Calculated properties

LaGaSi (lanthanum gallium silicide) in I4$_{1}$md, no. 109 was studied in r2SCAN+rVV10, where its volume equals 22.2 Å³/atom. Tl$_{2}$HfO$_{3}$ (thallium hafnium oxide) in F$\bar{4}$3m, no. 216 was studied in r²SCAN, where its volume equals 22.6 Å³/atom. Within rev-vdW-DF2, intermetallic Sm$_{3}$Ru$_{2}$In in Cmcm, no. 63 is found to have a volume of 22.6 Å³/atom. Within r2SCAN+rVV10, CsNbTe$_{3}$ (cesium niobium telluride) in C222$_{1}$, no. 20 is found to have a volume of 35.5 Å³/atom. bismuth(III) telluride (Bi$_{2}$Te$_{3}$) in P6$_{3}$mc, no. 186 was studied in r2SCAN+D4, where its volume equals 35.6 Å³/atom. In experiments on Bi2Te3 (R-3m), the volume is 33.95 Å³/atom (diffraction). Within r²SCAN, Ag$_{23}$O$_{32}$RhSb$_{7}$Sn in C2, no. 5 is found to have a volume of 13.8 Å³/atom. ordered Sr$_{0.5}$Ca$_{0.5}$Te in R$\bar{3}$m, no. 166 was studied in r2SCAN+rVV10, where its volume equals 34.4 Å³/atom. Within r2SCAN+rVV10, Be2InAsTe2 in Cmc21 is found to have a volume of 24.0 Å³/atom. Within GGA-PBEsol, LaRuIrSi2 in I-4m2 is found to have a volume of 17.3 Å³/atom. Sc2CuAgSn2 in P-4m2 was studied in r²SCAN, where its volume equals 21.3 Å³/atom. Within r²SCAN, NaCl-type GeTh is found to have a volume of 28.3 Å³/atom. Experiment gives it a volume of 27.63 Å³/atom (diffraction). Be$_{2}$MgSeTe$_{2}$ in P3m1, no. 156 was studied in r2SCAN+rVV10, where its volume equals 23.7 Å³/atom. Within r²SCAN, CuBe3Zn2 in R-3m is found to have a volume of 10.4 Å³/atom. Within r2SCAN+rVV10, RbPt$_{2}$RhSe$_{6}$ (rubidium platinum rhodium selenide) in P$\bar{3}$1m, no. 162 is found to have a volume of 28.6 Å³/atom. ordered Li$_{2}$CdSnSe$_{0.5}$S$_{3.5}$ in P1, no. 1 was studied in r2SCAN+rVV10, where its volume equals 23.5 Å³/atom. Bi$_{2}$HgO$_{2}$S$_{2}$ in P$\bar{4}$m2, no. 115 was studied in r²SCAN, where its volume equals 19.5 Å³/atom. Within r2SCAN+rVV10, Y$_{3}$ScS$_{6}$ (yttrium scandium sulfide) in P2$_{1}$/m, no. 11 is found to have a volume of 20.5 Å³/atom. karelianite (vanadium(III) oxide) was studied in r²SCAN, where its volume equals 9.9 Å³/atom. As measured, V2O3 (R-3c) has a volume of 9.88 Å³/atom (diffraction). Co5Si in P-3m1 was studied in r²SCAN, where its volume equals 10.9 Å³/atom. PdIn$_{32}$Sn$_{8}$S$_{31}$ (palladium indium tin sulfide) in R3, no. 146 was studied in HSEsol, where its volume equals 25.9 Å³/atom. BeCaS$_{6}$Si$_{2}$ in I4/mcm, no. 140 was studied in r2SCAN+rVV10, where its volume equals 21.1 Å³/atom. Hf3Au4Sn4 in Pmn21 was studied in r²SCAN, where its volume equals 22.5 Å³/atom. Within r2SCAN+U+rVV10, NaNi$_{2}$CoO$_{6}$ (sodium nickel cobalt oxide) in P2/m, no. 10 is found to have a volume of 10.9 Å³/atom. Rb$_{2}$PtSnSe$_{4}$ (rubidium platinum tin selenide) in I4/mcm, no. 140 was studied in r2SCAN+rVV10, where its volume equals 29.0 Å³/atom.